Simulation summary

compound  symmetry  system  method  atomic volume [Å³ per atom]  experimental value
ZrGe4SiN8  R3m  -  PBEsol  10  -
Y2AuCuSb4  P-4m2  -  PET-MAD-S 1.6 (machine-learned potential)  24  -
O6Si2Sn  No. 21  -  MACE-MPA-0 (machine-learned potential)  16  -
Cd4SSeTe2  No. 6  -  rev-vdW-DF2  25  -
alpha-titanium  -  -  EAM (force field)  18  volume = 17.66 Å³/atom (diffraction)
MgZn3Se4  P3m1  +1.5% biaxial strain in the (0001) plane  PET-OMAD-S (machine-learned potential)  24  -
Ti2GaSeS2  C2  +2.4% uniaxial strain along [010]  PBEsol  16  -
Ni2Pt  No. 139  -  PBEsol  12  -